Computed values

1. Pb3CdSSe3(010) surface [Cm, #8], 6.3 Å thick film: HISS theoretical Eg 1.1 eV
2. MnFeCoPd8 [Cm, #8]: PBEsol+DMFT theoretical Eg 0.0 eV
3. InSbGeTe4 [R3m, #160], nanosheet, layer count 2: optPBE-vdW theoretical Eg 0.2 eV
4. Fe5Ge(11-20) surface [P-3m1, #164], 4.0 Å thick film: HSE06 theoretical Eg 0.0 eV
5. cesium lithium molybdate [P6_3, #173]: HSE06 theoretical Eg 6.2 eV [experimental value: CsLiMoO4 (F-43m): optical gap 4.2 eV (single crystal, optical absorption edge)]
6. TaMoS2Se2 [P2/m], sheet, 1 layer: HSEsol theoretical Eg 0.0 eV
7. IrIn3(100) surface [Pnma, #62], 11.2 Å thick film: r2SCAN+D3(BJ)-ATM theoretical Eg 0.0 eV [experimental value: bulk IrIn3 (P42/mnm): band gap 0 eV (metallic, no gap)]
8. MgVGe [P4/nmm]: r²SCAN theoretical Eg 0.0 eV
9. Pt4Se3SO16 [Imm2, #44]: PBEsol (remark: doubtful: the gap is so narrow that the bands may be crossed or inverted) theoretical Eg 0.1 eV
10. BaLa2SnO6(001) surface [P2_1/c, #14], 8.7 Å thick film: HSE06 theoretical Eg 3.8 eV
11. NaLiBe2As2 [P-3m1, #164]: r²SCAN theoretical Eg 1.7 eV
12. ScHfRh6 [P4/mmm, #123]: r²SCAN theoretical Eg 0.0 eV
13. InGa4P4Sb [Imm2]: HSE06 theoretical Eg 0.8 eV
14. TiNbCAs [P-6m2]: r²SCAN theoretical Eg 0.0 eV
15. Hf3InP [Cmcm, #63]: HSE06 theoretical Eg 0.0 eV
16. In2GaAs3(100) surface [Cmc2_1, #36], 8.2 Å thick film: HSE06 theoretical Eg 1.8 eV
17. Mg2TiGeN4 [Pmn2_1, #31]: HSE06 theoretical Eg 4.0 eV
18. AlBAs2(100) surface [P-4m2, #115], 12.8 Å thick film: HSE06 theoretical Eg 0.6 eV
19. Cs2CaSe2 [Ibam, #72]: HSE06 theoretical Eg 3.0 eV
20. platinum, (10-10) thin film, roughly 10 Å in thickness, outermost Pt sites occupied by Rh: r²SCAN theoretical Eg 0.0 eV
21. Ni5In [Cmmm, #65]: GAM theoretical Eg 0.0 eV
22. Mg2LaPd [Cmcm, #63]: MVS theoretical Eg 0.0 eV
23. CaTaN2(10-10) surface [R-3m, #166], 9.1 Å thick film: r²SCAN theoretical Eg 0.0 eV
24. U2ReAl3 [P6_3/mmc, #194]: LDA (VWN) theoretical Eg 0.0 eV
25. TlPbBr3 [Cmcm]: HSE06 theoretical Eg 3.3 eV
26. YGe [I41/amd], (001) surface, 10.6 Å film: HSE06 theoretical Eg 0.0 eV [experimental value: bulk YGe (Cmcm): band gap 0 eV (metallic, no gap)]
27. Cs2SnHg2Te4 [C2/m, #12]: PBEsol theoretical Eg 0.2 eV
28. Pb4Sn4S4TeSe3 [Cm, #8]: HSE06 (remark: doubtful: the cells may differ in a second way, such as a distortion that only some of them made, so their differences needn't come from the stated change) theoretical Eg 0.5 eV
29. IST(100) surface [Immm, #71], 6.5 Å thick film: PBEsol theoretical Eg 0.0 eV
30. Co4Ga3Al(110) surface [P4/mmm, #123], 10.0 Å thick film: r²SCAN theoretical Eg 0.0 eV
31. BaSrPdAl [R3m], (11-20) surface, 4.4 Å film: HSE03 theoretical Eg 0.0 eV
32. Ag2CdSiSeTe3 [Cm], (010) surface, 4.4 Å film: HISS+SOC theoretical Eg 2.8 eV